With r2SCAN, we obtain for the point defect Pb_Ni (site 2 of 2) in T′-La438 (1/6 substitution) a DOS within ~0.4 eV of EF of 0.091 states/eV per atom, a degree of spin polarisation around EF of 32.13 %, a net μ_spin per cell of 3.998 μB and a max. atomic spin moment ms of 0.874 μB.
Calculations on the Y2Au2Pb(100) surface (#136) (4.0 Å thick film) with r2SCAN yield a DOS within ~0.4 eV of EF of 0.627 states/eV per atom.
With PBEsol, we obtain for Sr2Fe3O3S2 (#55) a DOS within ~0.4 eV of EF of 0.539 states/eV per atom, a degree of spin polarisation around EF of -41.98 % and a max. atomic spin moment ms of 3.089 μB. As measured, it has an ordered moment of 3.6 μB (for Fe, 2 K, neutron powder diffraction).
With r2SCAN, we obtain for the point defect Ca_Au⁰ in CaAuBi (#166) (24-atom simulation cell) a DOS within ~0.4 eV of EF of 0.251 states/eV per atom.
With SOGGA, we obtain for the point defect V_S⁰ (site 1 of 4) in In5S7 (#12) (36-atom simulation cell) a DOS within ~0.4 eV of EF of 0.170 states/eV per atom.
Calculations on AlB5P5As (#6) with PBEsol yield a DOS within ~0.4 eV of EF of 0.092 states/eV per atom.
Calculations on the point defect Fe_Ni in WCo2Ni (#123) (1/8 substitution) with optB86b-vdW (remark: doubtful: the average over energy may be far from the value at the Fermi level itself, and can even change the other way) yield a DOS within ~0.4 eV of EF of 0.791 states/eV per atom.
With PBEsol, we obtain for the point defect S_O in cubic rhenium trioxide (1/24 substitution) a DOS within ~0.4 eV of EF of 0.262 states/eV per atom.
Calculations on N substituting for O (next to 1 Fe) in Sr2FeO3Cl (P4/nmm) (8.33% N) with rSCAN yield a DOS within ~0.4 eV of EF of 0.140 states/eV per atom, a degree of spin polarisation around EF of 15.58 %, a net μ_spin per cell of 18.69 μB and a max. atomic spin moment ms of 3.966 μB.
Calculations on Sr2Mg5In3 (#115) with PBEsol yield a DOS within ~0.4 eV of EF of 0.473 states/eV per atom.
Calculations on Ta3Nb2Au (#123) with TPSS yield a DOS within ~0.4 eV of EF of 0.975 states/eV per atom.
With PBEsol, we obtain for the point defect Sn_Mg in MgRhSb (#216) (1/8 substitution) a DOS within ~0.4 eV of EF of 0.561 states/eV per atom.
Calculations on the point defect Ge_Pt in L12 MnPt3 (#221) (1/24 substitution) with r2SCAN yield a DOS within ~0.4 eV of EF of 0.585 states/eV per atom, a degree of spin polarisation around EF of 17.44 %, a net μ_spin per cell of 36.84 μB and a max. atomic spin moment ms of 4.175 μB.
Calculations on the point defect V_Si⁰ (site 2 of 3) in Sc2IrPd3Si4 (#115) (40-atom simulation cell) with r2SCAN yield a DOS within ~0.4 eV of EF of 0.428 states/eV per atom.
With WC, we obtain for Au8CuGe2 (#12) a DOS within ~0.4 eV of EF of 0.298 states/eV per atom.
Calculations on 1T-silicon ditelluride with SCAN+rVV10 yield a DOS within ~0.4 eV of EF of 0.371 states/eV per atom.
Calculations on scandium monosilicide (#11) with PBEsol yield a DOS within ~0.4 eV of EF of 0.530 states/eV per atom.
With LDA, we obtain for the point defect V_Mg⁰ (site 1 of 2) in Mg3Ga (#59) (32-atom simulation cell) a DOS within ~0.4 eV of EF of 0.366 states/eV per atom.
With r2SCAN, we obtain for Sr5InGa5 (#187) a DOS within ~0.4 eV of EF of 0.514 states/eV per atom.
Calculations on Mg substituting for Mn in Heusler Co2MnGa (Fm-3m) (1 in 8) with PBEsol yield a DOS within ~0.4 eV of EF of 0.741 states/eV per atom, a degree of spin polarisation around EF of 54.03 %, a net μ_spin per cell of 27.68 μB and a max. atomic spin moment ms of 2.695 μB.
Calculations on Cl substituting for O in Nb2O2F3 (C2/c) (1 in 8) with SOGGA yield a DOS within ~0.4 eV of EF of 0.347 states/eV per atom.
Calculations on Zr4As3 (I-43d) with HLE17 yield a DOS within ~0.4 eV of EF of 0.694 states/eV per atom.
Calculations on BaAu8Cu4 (#12) with r2SCAN+D4 (remark: doubtful) yield a DOS within ~0.4 eV of EF of 0.240 states/eV per atom.
Calculations on Zr2InN MAX phase with r2SCAN yield a DOS within ~0.4 eV of EF of 0.393 states/eV per atom.